Calculated properties

* Co2Cu2NiPt [P4/mmm, No. 123]: WC theoretical band gap E_g 0.00 eV
* AlCu [P42/mmc, No. 131], on the lattice of AgAl: DFT-PBEsol theoretical band gap E_g 0.00 eV; vs lab value: unstrained AlCu (C2/m): band gap 0 eV (metallic, no gap)
* I6KLaNa2 [R3, No. 146], +1.5% biaxial strain in the (0001) plane, other dimensions held: DFT-HSE06 theoretical band gap E_g 4.58 eV
* AlAsGa3P3 [Pmm2, No. 25]: DFT-HSE06 theoretical band gap E_g 2.07 eV
* HgMg3Te4 [Amm2, No. 38], -1% uniaxial strain along [001]: v2-sregTM theoretical band gap E_g 1.24 eV
* Hf3N4Sc [Cmmm, No. 65]: DFT-HSE06 theoretical band gap E_g 0.00 eV
* orthorhombic Ga2Se3 [Imm2]: HSE03 theoretical band gap E_g 1.39 eV; vs lab value: Ga2Se3 (phase not stated): band gap 1.9 eV
* 3R-niobium disulphide, -1% biaxial strain in the (0001) plane: LDA+SOC theoretical band gap E_g 0.00 eV; vs lab value: unstrained NbS2 (2H, P63/mmc): band gap 0 eV (a metal, no gap)
* MgMoN2 [P63/mmc, No. 194]: RS-DDH theoretical band gap E_g 1.20 eV
* Cd2HgMg2Te5 [Imm2, No. 44], +0.8% biaxial strain in the (100) plane: DFT-HSE06 theoretical band gap E_g 1.73 eV
* boron monoselenide [R3m, No. 160]: evGW@r2SCAN theoretical band gap E_g 3.16 eV
* CSi3 [P3m1, No. 156], at 5 GPa: DFT-HSE06 theoretical band gap E_g 0.00 eV
* BTe [R-3m, No. 166]: DD-r2SCANH theoretical band gap E_g 2.13 eV
* Cd2Ir3Zr2 [R-3m, No. 166], +1.2% uniaxial strain along [1-100]: r2SCAN+SOC theoretical band gap E_g 0.00 eV
* cubic inverse perovskite Ca3GeO: B3PW91 theoretical band gap E_g 0.94 eV; vs lab value: Ca3GeO (Imma): optical gap 0.8 eV (from a Tauc plot for a direct gap, at room temperature, by diffuse reflectance, on a pressed powder)
* InAl3Sb4 [P3m1], +2% biaxial strain in the (11-20) plane: DFT-PBEsol theoretical band gap E_g 0.41 eV
* CsRbLiInH6 [P3m1]: mBEEF (remark: doubtful: the cell isn't fully relaxed) theoretical band gap E_g 2.28 eV
* LiPtSnY [F-43m, No. 216]: sX-LDA theoretical band gap E_g 0.33 eV
* CaCu2GaGe [I4mm, No. 107]: DFT-HSE06 theoretical band gap E_g 0.00 eV
* CuSbZn [Cmcm, No. 63]: HISS+SOC theoretical band gap E_g 0.00 eV
* chalcopyrite GeSb2Zn [I-42d, No. 122], +1.5% biaxial strain in the (001) plane: r2SCAN+SOC (remark: doubtful: so small a gap may close between the k-points) theoretical band gap E_g 0.04 eV
* LiNbO3-type zinc metatitanate [R3c, No. 161]: rev-vdW-DF2 theoretical band gap E_g 2.87 eV; vs lab value: ZnTiO3 (R-3): band gap 3.1 eV
* Au2Nb2Sr [I4/mmm, No. 139]: HISS theoretical band gap E_g 0.00 eV
* Mn3AgN [P-4m2]: PBEsol+SOC theoretical band gap E_g 0.00 eV